Simulation summary

crystal; space group; system; method; remark; result; observed
trigonal MgCd2Se3; P-3m1, trigonal; (10-10) surface plane, t_film = 13.7 Å; LDA; -; calculated bandgap energy 0.47 eV; -
Zr6FeZn; C2/m; -; HISS; -; "density of states N(E) averaged over approximately EF ± 0.4 eV 0.690 states/eV per atom; spin polarization P close to the Fermi level 5.31 %; highest spin magnetic moment among all atomic sites 2.918 Bohr magnetons"; -
monoclinic CuIrS2; P2/m, monoclinic; -; MACE-MPA-0 (machine-learned potential); -; ΔHf -0.25 eV per atom; -
ZnPb3Se4; Pm-3m; -; HISS; -; "GH 31.13 GPa; Hill Young's modulus EH 78.88 GPa; Poisson's ratio (Hill) 0.267; polycrystalline longitudinal sound velocity 3.556 km/s; aggregate shear-wave velocity VS 2.005 km/s; θD from the mean sound velocity 221.7 K"; -
WRhPtNi; I-4m2; -; MACE-MPA-0 (machine-learned potential); -; volume per atom 14.1 A^3/atom; -
Mg3In2Ga; -; (010) slab, t_film ≈ 14 Å, surface ∥ parent {110}_tet, Al replacing the outermost Ga; PBEsol; -; calculated bandgap energy 0.00 eV; -
Ti2PdSi2; C2/m; neutral Si-on-Pd antisite, 30-atom cell, from the pure elements; PBEsol; -; formation energy E_f 1.07 eV; -
MgCd3Zn2Te2Se4; Cm; -; HSE06; -; ΔHf -0.79 eV per atom; -
Y8PtSe3S4; R-3m; neutral Se vacancy, 32-atom cell, from the pure elements; r2SCAN+SOC; doubtful: it includes the strain energy of another functional's geometry; formation energy E_f 4.38 eV; -
tetragonal Zr6Sn2O; P4/mnc, tetragonal; point defect Hf_Zr (13-fold site), site fraction 1/24; BEEF-vdW; doubtful: it includes the strain energy of another functional's geometry; ΔE_sub 0.29 eV; -
RbPS3; Immm; -; HSE06; -; "a 7.119 Å; unit cell dimension b 8.920 Å; unit-cell parameter c 9.426 Å"; a = 6.953 Å (single crystal, 223 K, single-crystal X-ray diffraction, on the paper's own axes)
Ti2GaC; R-3m; (11-20) surface, 9.1 Å film; r2SCAN+SOC; -; density of states N(E) averaged over approximately EF ± 0.2 eV 0.650 states/eV per atom; -
tetragonal ordered CdS0.8Se0.2; I-4, tetragonal; -; PBEsol; -; volume per atom 25.2 A^3/atom; -
orthorhombic La2Pd2ZnSn; Pmc2_1, orthorhombic; -; PET-MAD-S 1.6 (machine-learned potential); -; "GH 17.35 GPa; Hill Young's modulus EH 47.19 GPa; highest zone-center phonon frequency of the computed cell 159.8 1/cm; mixing enthalpy with respect to Pnma LaPdZn and Pnma LaPdSn 24.43 meV/atom; Poisson's ratio (Hill) 0.360; polycrystalline longitudinal sound velocity 3.145 km/s"; -
monoclinic H4MnO2Cl2; C2/m, monoclinic; point defect V_H^0, 36-atom supercell; PBEsol; not the ground state; net spin magnetisation per cell 19 Bohr magnetons; -
tetragonal ordered Sr0.5Ca0.5Ag; P4/mmm, tetragonal; -; PBEsol; without LO-TO splitting; highest-frequency Γ mode without LO–TO splitting 173 1/cm; -